DFT results

Crystal & Symmetry & System & Functional & Remark & Result & observed \\
\hline
SrHfCu10 & P6/mmm & neutral Cu vacancy (site 1 of 3), 36-atom cell, from the pure elements & PET-OMat-S+D3(BJ) (machine-learned potential) & - & defect formation energy 1.37 eV & - \\
Ti2Pt2GeSi & No. 115 & neutral point defect Pt_Ge, in-plane strain: -0.75% biaxial, plane: (001), cell size: 48 atoms, μi = μi(pure element) & SevenNet-0 (machine-learned potential) & - & defect formation energy 0.41 eV & - \\
wurtzite gallium(III) antimonide(11-20) & No. 186 & d_slab = 10.8 Å & GGA-PBE & doubtful: it includes the strain energy of another functional's geometry & surface energy γ 0.41 J m⁻² & - \\
PtSn3P2 & No. 1 & - & r²SCAN & - & lattice constant a 5.433 angstrom; b-axis length 6.068 angstrom; unit-cell parameter c 8.887 angstrom & - \\
ZrTiS4(010) & No. 11 & d_slab = 3.7 Å & GGA-PBE & - & surface energy γ 0.19 J m⁻² & - \\
Nb2CN & No. 123 & - & GGA-PBE & - & volume 11.0 Å3/atom & - \\
Li8Na4Hg3Pb & Pm-3m & - & GGA-PBEsol & doubtful & energy relative to the composition-weighted average of Li2NaPb and Li2NaHg in their Fm-3m forms 7.758 meV per atom & - \\
wurtzite magnesium telluride & - & - & GGA-PBEsol & - & lattice constant a 4.562 angstrom; unit-cell parameter c 7.414 angstrom; volumetric mass density 3.775 g/cm3; mean nearest-neighbor separation 2.788 angstrom; Te–neighbour distance averaged over the 4 closest atoms 2.789 angstrom & a = 4.53, c = 7.38 Å (wurtzite), density = 3.85 g/cm³ (wurtzite) \\
CoZnTe2 & No. 164 & - & GGA-PBEsol & - & lowest optical phonon frequency at Γ (imaginary shown as negative) 100.2 1/cm & - \\
M'-yttrium orthotantalate(010) & No. 13 & d_slab = 5.4 Å & GGA-PBEsol & - & computed band gap 4.69 eV & YTaO4 (P2/c): optical gap = 5.1 eV (at an unstated temperature, from absorption and luminescence, on a powder) \\
InGaN2(11-20) & No. 156 & d_slab = 6.7 Å & PBE+D3(BJ) & doubtful: it includes the strain energy of another functional's geometry & surface energy γ 1.59 J m⁻² & - \\
Ti4Pt4Ge3Si & Amm2 & neutral Ti vacancy (site 2 of 3), 24-atom cell, from the pure elements & GGA-PBE & doubtful: it includes the strain energy of another functional's geometry & defect formation energy 3.84 eV & - \\
HfTi2VO8 & No. 6 & - & HSE & doubtful & computed maximum gap around the Fermi energy 2.894 eV & - \\
Si4GeC3 & No. 215 & neutral point defect Si_Ge, 32-atom supercell, referenced to the pure elements & PET-OMAD-S (machine-learned potential) & - & defect formation energy -0.27 eV & - \\
PbSn4Se5(100) & No. 139 & d_slab = 6.3 Å & GGA-PBE & doubtful: it includes the strain energy of another functional's geometry & surface energy γ 0.44 J m⁻² & - \\
MgZn5O6(100) & No. 5 & d_slab = 14.5 Å & rigid-ion Morse (force field) & - & surface energy γ 1.28 J m⁻² & - \\